Formula  Space group  Case  expt.  Method  Remark  Work function Φ [eV]
CoCuSi₂ (010)  Pmc2₁  slab thickness = 16.9 Å  -  DFT-PBEsol  -  4.10
TiAsCl  -  neutral Cl monovacancy in a sheet, supercell of 36 atoms  -  DFT (LDA)  doubtful  4.48
Ag₂SnTe₃ (100)  Imm2  slab thickness = 6.8 Å  -  DFT (LDA)  -  5.17
hcp copper (10-11)  -  slab thickness = 7.9 Å  Cu (Fm-3m): work function 4.4 eV (solid, thermionic emission)  SCAN  -  4.71
TaNbCTe (100)  Imm2  slab thickness = 6.4 Å  -  vdW-DF-cx  -  3.74
niobium carbide  -  (001) surface slab, thickness ~9 Å, Cr replacing the outermost Nb atoms  -  DFT-PBEsol  -  4.74
MnVO₄ (100)  Cmmm  slab thickness = 12.6 Å  -  RPBE  -  6.26
CsCl-type iron rhodium (110)  -  slab thickness = 12.8 Å  -  DFT-PBE  -  4.78
Hf₃C₂N  -  (001) surface slab, approximately 14 Å thick  -  optB88-vdW  -  3.20
TaW (100)  Cmmm  slab thickness = 8.1 Å  -  DFT-PBE  -  3.97
TaSe2  -  sheet  -  DFT-PBE  -  5.38
NiAs-type manganese antimonide (10-10)  -  slab thickness = 7.1 Å  -  DFT-PBEsol  -  4.70
PtSn₄ (001)  Ccce  slab thickness = 13.1 Å  PtSn4 (orthorhombic PtSn4, Ccce): work function 4.7 eV (film, (010) face, photoemission secondary electron cut-off)  DFT-r2SCAN  -  4.37
Sn4As3  R-3m  (10-11) surface, 3.5 Å film  -  DFT-r2SCAN  -  4.50
TaNb₂C₃ (10-10)  P-3m1  slab thickness = 8.2 Å  -  DFT-PBE  -  4.13
ordered Ta₀.₅Nb₀.₅N (100)  Imm2  slab thickness = 8.8 Å  -  DFT (LDA)  -  4.51
ordered PdGe₀.₅Si₀.₅ (010)  P2₁/m  slab thickness = 5.2 Å  -  DFT-PBE  -  4.42
BaAu₂ (11-20)  P6/mmm  slab thickness = 12.0 Å  -  PBE+D3(BJ)  -  3.25
ordered Ta₀.₅Nb₀.₅As₂ (010)  Cm  slab thickness = 10.1 Å  -  r2SCAN+rVV10  -  4.64
AuAgIn  F-43m  (110) surface, 6.8 Å film  -  DFT-PBEsol  -  4.31
ReFe₃ (0001)  P6₃/mmc  slab thickness = 10.0 Å  -  DFT-PBE  doubtful  5.11
RuPt (100)  Pmn2₁  slab thickness = 4.1 Å  -  DFT-r2SCAN  -  5.13
GeSi₄C (010)  Imm2  slab thickness = 7.2 Å  -  DFT (LDA)  -  4.92
C49 zirconium disilicide (001)  -  slab thickness = 5.5 Å  ZrSi2 (Cmcm): work function 3.95 eV  DFT-PBE  -  4.02